Q: What does r2SCAN give for interstitial C in Tm6Ni13Zn3 in R-3m (remark: 4f moments left out)?
A: The interstitial carbon binding energy is 0.97 eV, the relaxation volume of one C interstitial is -3.8 Å^3 and the C-induced change in net cell magnetic moment (one atom added) is -0.30 Bohr magnetons.

Task: estimate the r2SCAN result for Fe2Pd5Pt2 in Cm.
Answer: enthalpy of formation -0.20 eV atom⁻¹

Q: What does r2SCAN give for the tantalum nickel carbide Ta4Ni12C in Cmmm, No. 65 (spin-unpolarized)?
A: The volumetric mass density is 11.87 g/cc, the cohesive energy E_c is 5.84 eV atom⁻¹ and the total density of states (TDOS) at E_F is 0.432 per eV per atom.

Task: estimate the HSE06 result for Al5Sb3Te3 in I212121, No. 24.
Answer: calculated band gap 1.81 eV

Q: What does r2SCAN+rVV10 give for a (10-11) slab of lanthanum copper sulfide LaCu3S3 in R-3c, No. 167?
A: The γ_surf is 0.75 J/m^2.

Task: estimate the r2SCAN result for the iridium copper hydride IrCu3H in Imma, No. 74.
Answer: modulus of elasticity in shear 70 GPa and modulus of elasticity in tension 189 GPa

In the lab, In2S3 (R-3c) shows a volume of 21.83 Å³/atom (diffraction).
Q: What does r2SCAN+rVV10 give for corundum-type indium(III) sulfide?
A: The volume per atom is 22.1 A^3/atom.

Task: estimate the r2SCANh result for the tantalum niobium oxide TaNbO5 in Pnma, No. 62.
Answer: volume per atom 17.7 A^3/atom

Q: What does r2SCAN give for VIrSi in F-43m?
A: The magnetization M is 0.00 μ_B/atom.

Task: estimate the r2SCAN result for B6Cr5Si2 in Amm2, No. 38.
Answer: magnetization M 0.00 μ_B/atom

Q: What does r2SCAN+rVV10 give for Al4Cs2ISb3Te2 in P-4m2, No. 115?
A: The modulus of elasticity in shear is 20 GPa and the modulus of elasticity in tension is 50 GPa.

Q: What does r2SCAN give for a (221) slab of GdHfLa2NO5 in Cmc21, No. 36?
A: The γ_surf is 1.12 J/m^2.

Q: What does r2SCAN+rVV10 give for ErVO4 in I41/a (remark: 4f moments left out)?
A: The magnetization M is 0.00 μ_B/atom.

Q: What does r2SCAN+rVV10 give for AsGe2HfTeTi in P4/nmm, No. 129?
A: The volumetric mass density is 8.15 g/cc, the energy above the convex hull of competing phases is 51 meV per atom, the cohesive energy E_c is 4.92 eV atom⁻¹ and the total density of states (TDOS) at E_F is 0.26 per eV per atom.

Task: estimate the r2SCAN result for C4INbSc4 in R-3m, No. 166.
Answer: volumetric mass density 5.06 g/cc, energy above the convex hull of competing phases 67 meV per atom, cohesive energy E_c 6.16 eV atom⁻¹ and total density of states (TDOS) at E_F 0.15 per eV per atom

Q: What does PBEsol give for TlBi12O20 in I23?
A: The volumetric mass density is 9.61 g/cc, the energy above the convex hull of competing phases is 35 meV per atom and the total density of states (TDOS) at E_F is 0.34 per eV per atom.

Task: estimate the HSE06 result for the barium bismuth selenide Ba4Bi2Se in I-42d, No. 122.
Answer: calculated band gap 1.32 eV

Q: What does r2SCAN+rVV10 give for a (103) slab of copper mercury aluminum telluride CuHg2AlTe4 in I-4, No. 82?
A: The γ_surf is 0.45 J/m^2.

Q: What does HSE06 give for AlB3CaO7 in Cmme, No. 67?
A: The electron Fermi-surface complexity factor calculated with the HSE06 hybrid functional is 1, the smallest principal electron effective mass (HSE06) is 0.67 mₑ, the HSE06 electron effective mass along the heaviest direction is 1.15 mₑ, the HSE06 minimum direct CB1–CB2 splitting near the CBM is 0.49 eV, the assured N_v*K* for electrons (HSE06) is 1 and the assured conduction-band density of states effective mass at the HSE06 level is 0.83 mₑ.

Q: What does r2SCAN give for the copper gallium aluminum oxide Cu2GaAlO4 in R-3m, No. 166?
A: The modulus of elasticity in shear is 76 GPa and the modulus of elasticity in tension is 200 GPa.

Q: What does r2SCAN give for a (201) slab of vanadium molybdenum silicide VMo2Si6 in Immm, No. 71?
A: The WF is 4.85 eV.

Task: estimate the r2SCAN result for a (100) slab of molybdenum germanide Mo5Ge3 in I4/mcm, No. 140.
Answer: WF 4.05 eV

In experiments on Li2Te2O5 (P21/c), the volume is 13.79 Å³/atom (diffraction).
Task: estimate the r2SCAN result for lithium ditellurite in P21/c, No. 14.
Answer: volume per atom 14.2 A^3/atom

Task: estimate the r2SCAN+rVV10 result for Bi31MoAs16SeS31 in Pm.
Answer: calculated band gap 0.45 eV

Q: What does r2SCAN give for a (114) slab of zirconium aluminum germanide ZrAl2Ge in I4/mmm, No. 139?
A: The γ_surf is 0.87 J/m^2.

Q: What does r2SCAN give for the (112) surface of LaIrO3 in Pnma?
A: The γ_surf is 1.55 J/m^2.

Q: What does r2SCAN give for Hg10K6S20Tl3V in C2, No. 5?
A: The calculated band gap is 0.86 eV.

Q: What does r2SCAN give for a (101) slab of barium strontium germanide BaSrGe in Pnma, No. 62?
A: The γ_surf is 0.57 J/m^2.

Q: What does rev-vdW-DF2 give for the silver palladium telluride AgPdTe4 in P-3m1, No. 164?
A: The calculated band gap is 0.00 eV.

Task: estimate the r2SCAN result for a (110) slab of tantalum iron germanide TaFeGe in F-43m, No. 216.
Answer: γ_surf 2.20 J/m^2

Q: What does r2SCAN give for the aluminum oxide Al5O8 in P63mc, No. 186 (remark: the magnetic order is undecided)?
A: The largest local moment is 0.28 Bohr magnetons, the μ_0M is 0.10 T, the magnitude of the spin polarisation of the Fermi-level density of states is 100 % and the magnetic energy difference ΔE = E_other − E_FM (lowest-energy other order) is 1 meV per magnetic atom.

Task: estimate the r2SCAN result for the (100) surface of TaWCN in Pmm2.
Answer: WF 5.00 eV